## Hf₂Zr₂P₄ICl₃, 2D form
WC results
remark: doubtful
VBM depth below vacuum: 5.61 eV

## ThCr2Si2-type BaPd₂As₂
DFT-PBE results
DOS within ~0.2 eV of E_F: 0.458 states/eV per atom

## ZrTiO₄ [I-4m2, no. 119], Nb dopant on a Ti site, -1% (001) epitaxial strain, dopant fraction 1/5
DFT (LDA) results
computed widest DOS gap near the Fermi level E_F: 2.750 eV
computed energy gap between occupied and unoccupied states: 0.000 eV
observed: undoped ZrTiO4 (alloy, Pbcn): band gap 3.65 eV (diffuse reflectance at room temperature)

## AgCl [R-3m], O substituting for Cl, under +2.4% of biaxial strain in the (111) plane, 1 in 16
DFT-PBEsol results
computed widest DOS gap near the Fermi level E_F: 0.473 eV
computed energy gap between occupied and unoccupied states: 0.000 eV
observed: undoped AgCl (phase not stated): band gap 3.25 eV (indirect, T up to about 10 K)

## SrCaPb₆ [P4/mmm, no. 123]
r²SCAN+rVV10 results
remark: doubtful
DOS within ~0.4 eV of E_F: 0.431 states/eV per atom

## WMo₂ [P-3m1, no. 164], (0001) surface, 13.6 Å thin film
DFT (r2SCAN) results
⟨d_NN⟩: 2.635 angstrom
slab thickness between the outermost nuclei: 12.28 angstrom
shortest interatomic contact: 2.476 angstrom

## VCr₂O₆ [P4₂/mnm, no. 136], (001) surface, 12.8 Å thin film
DFT-PBEsol results
specific surface energy: 1.57 J/m^2

## AlN [Fm-3m, no. 225], C dopant on a N site, x_C = 6.25%
DFT-PBEsol results
a-axis length: 4.060 angstrom
avg. dopant–NN distance (6 neighbors): 2.028 angstrom
change in cell volume per atom: 1.078 %

## Hg₂SSe [P3m1, no. 156], (11-20) surface, 6.4 Å thin film
HSEsol results
computed lowest direct band-gap energy E_dir: 2.024 eV

## PbBi [Fm-3m]
RPBE results
remark: doubtful
DOS within ~0.2 eV of E_F: 0.697 states/eV per atom

## NaLiCu₂Se₂ [P4mm, no. 99], Br dopant on a Se site (9-fold site), x_Br = 12.5%
LAK results
computed widest DOS gap near the Fermi level E_F: 0.816 eV
computed energy gap between occupied and unoccupied states: 0.000 eV

## W₂Nb₂Se₃STe₄ [P3m1, no. 156]
PET-OMat-S (machine-learned potential) results
remark: doubtful: it includes the strain energy of another functional's geometry
mixing energy relative to WNbS₂Te₂ and WNbSe₂Te₂ in the P3m1 structure: 6.405 meV per atom